Computed values

GLLB-SC predicts that 3R-MoSe2 [R3m] has a computed Eg^dir of 1.855 eV. Measurements on MoSe2 (P63/mmc) find a smallest direct gap of 1.54 eV (spectroscopic ellipsometry).

r²SCAN gives FeB-type TiSi [Pnma] a N(E) within ~0.4 eV of EF of 0.379 states/eV per atom.

r²SCAN predicts that the (100) surface of GaAl5 [C2/m] (6.0 Å film) (remark: doubtful: it includes the strain energy of another functional's geometry) has a surface energy of 1.08 J m⁻².

r²SCAN gives an InGdN2(11-20) slab [R-3m] (3.5 Å film) an ionization energy of 3.66 eV.